* tetragonal AuP<sub>2</sub>Zr (P4/nmm, no. 129): HSE06 DOS within ~0.2 eV of E<sub>F</sub> 0.278 states/eV per atom
* orthorhombic Pb<sub>3</sub>Se<sub>2</sub>Te<sub>2</sub>Zn (Pmm2, no. 25): WC (remark: doubtful) electron effective mass m* 0.21 m_0
* D0a NbPt<sub>3</sub>, biaxial ε<sub>∥</sub> = -1%, (100) plane: PET-MAD-S 1.6 (machine-learned potential) volume 15.5 A^3/atom; vs measured: unstrained NbPt3 (P21/m): volume 15.35 Å³/atom (diffraction)
* hexagonal tricobalt nitride, biaxial ε<sub>∥</sub> = -0.5%, (11-20) plane: SevenNet-l3i5 (machine-learned potential) volume 9.8 A^3/atom
* triclinic C<sub>6</sub>H<sub>18</sub>N<sub>8</sub>O<sub>6</sub>Te<sub>2</sub> (P-1, no. 2): rVV10 electron effective mass m* 2.46 m_0
* cubic CoFe<sub>4</sub>Rh (F-43m, no. 216): MS-B86bl total magnetic moment per atom 2.00 Bohr magnetons per atom
* Ta2WVS8 (Imm2), at 1.5 GPa: r²SCAN+D3(BJ) calculated electronic band gap 0.00 eV
* tetragonal TaW<sub>7</sub> (P4/mmm, no. 123): EAM (force field) bulk elastic modulus 294 GPa
* monoclinic ordered Cd<sub>0.8</sub>Zn<sub>0.2</sub>S<sub>0.2</sub>Te<sub>0.2</sub>Se<sub>0.6</sub> (C2, no. 5), +0.8% axial strain in the [010] direction: PBEsol volume 27.2 A^3/atom
* trigonal Ca<sub>2</sub>HgO<sub>3</sub> (P-3m1, no. 164): MACE-MPA-0 (machine-learned potential) ΔE<sub>f</sub> -2.17 eV/atom
* cubic PuRu (Pm-3m, no. 221), +2.4% axial strain in the [110] direction: PBEsol (remark: doubtful) volume 18.3 A^3/atom; vs measured: unstrained PuRu (Pm-3m): volume 19.03 Å³/atom (diffraction)
* rhombohedral C<sub>4</sub>Nb<sub>2</sub>WZr (R3m, no. 160): PET-OMAD-S (machine-learned potential) G<sub>H</sub> 146.4 GPa, VRH Young's modulus 373.4 GPa, C<sub>11</sub> 461.3 GPa, C<sub>12</sub> 165.0 GPa, C<sub>13</sub> 204.2 GPa, C<sub>33</sub> 422.4 GPa
* tetragonal CCoLa<sub>2</sub>Mg (P4/mmm, no. 123), at a pressure of 8 GPa: HSE06 calculated electronic band gap 0.00 eV
* rhombohedral CuGa<sub>4</sub>MnSe<sub>8</sub> (R3m, no. 160), biaxial ε<sub>∥</sub> = +3%, (0001) plane: PBEsol DOS within ~0.4 eV of E<sub>F</sub> 0.279 states/eV per atom, spin polarization around the Fermi energy 1.36 %, maximum local spin moment 3.485 Bohr magnetons, elastic strain energy 14.96 meV atom⁻¹, mean in-plane stress σ<sub>∥</sub> (positive = tensile) 3.721 GPa
* monoclinic As<sub>2</sub>CaO<sub>8</sub>Ti (C2/m, no. 12): DD-PBE0 calculated E<sub>g</sub>^dir 4.678 eV, median optical transition energy E<sub>med</sub> 11.29 eV
* monoclinic B<sub>3</sub>La<sub>2</sub>V<sub>2</sub> (C2/m, no. 12): vdW-DF (remark: doubtful: it includes the strain energy of another functional's geometry) ΔE<sub>f</sub> -0.12 eV/atom
* monoclinic Bi<sub>2</sub>FeO<sub>6</sub>Ru (Cm, no. 8): PBEsol ΔE<sub>f</sub> -1.08 eV/atom
* triclinic Cl<sub>7</sub>FeTe (P1, no. 1), at a pressure of 8 GPa: LDA (remark: doubtful) electron effective mass m* 3.17 m_0
* triclinic C<sub>22</sub>H<sub>12</sub>S<sub>4</sub> (P-1, no. 2): r²SCAN+rVV10+SOC (remark: doubtful: the cell isn't fully relaxed) volume 10.7 A^3/atom; vs measured: volume 10.92 Å³/atom (93 K, diffraction)
* monoclinic O<sub>4</sub>RaSr (C2/m, no. 12), at a pressure of 12 GPa: PET-MAD-S 1.6 (machine-learned potential) volume 14.3 A^3/atom
* Fr3CuAg2Bi2 (P-1), P-1 order with 33% unlike pairs: PBEsol harmonic mean of the directional hole effective masses 0.541 m_0, G<sub>H</sub> 5.80 GPa, VRH Young's modulus 15.59 GPa, highest zone-center phonon frequency of the computed cell 216.3 1/cm, ΔE relative to the C2/m ordered structure (67% unlike pairs) 0.009 meV atom⁻¹, Poisson's ratio (Voigt–Reuss–Hill average) 0.345
* rhombohedral C<sub>2</sub>N<sub>2</sub>NbTi<sub>3</sub> (R-3m, no. 166): SOGGA volume 9.8 A^3/atom
* tetragonal Cs<sub>2</sub>F<sub>5</sub>KOSn (I4mm, no. 107), -2.4% [110] uniaxial strain, lateral dimensions fixed: HSE06 calculated electronic band gap 4.78 eV
* monoclinic ordered Pd<sub>4</sub>Te<sub>0.5</sub>Se<sub>0.5</sub> (C2, no. 5): r²SCAN+rVV10 DOS within ~0.2 eV of E<sub>F</sub> 0.657 states/eV per atom
* Zr3GeN (Cmcm): LDA (VWN) DOS within ~0.2 eV of E<sub>F</sub> 0.467 states/eV per atom
* tetragonal ordered W<sub>0.75</sub>Mo<sub>0.25</sub>O<sub>3</sub> (I4mm, no. 107), biaxial ε<sub>∥</sub> = -2%, (110) plane: r²SCAN volume 13.7 A^3/atom
* monoclinic Al<sub>7</sub>Cu<sub>6</sub>Ni (P2/m, no. 10): r²SCAN ΔE<sub>f</sub> -0.27 eV/atom
* tetragonal AlMg<sub>8</sub> (I4/mmm, no. 139): mBEEF DOS within ~0.2 eV of E<sub>F</sub> 0.354 states/eV per atom
* RuGa (Immm): optB88-vdW volume 14.8 A^3/atom; vs measured: RuGa (Pm-3m): volume 13.64 Å³/atom (diffraction)
* chalcopyrite copper indium telluride, biaxial ε<sub>∥</sub> = -2%, (001) plane: HSE06 volume 30.0 A^3/atom; vs measured: unstrained CuInTe2 (I-42d): volume 29.33 Å³/atom (diffraction)
* cubic InNY<sub>3</sub> (Pm-3m, no. 221): SevenNet-l3i5 (machine-learned potential) softest optical mode frequency at q = 0 (negative if unstable) 90.93 1/cm
* monoclinic ordered Ga<sub>0.75</sub>Al<sub>0.25</sub>N (Cm, no. 8): r²SCAN volume 11.2 A^3/atom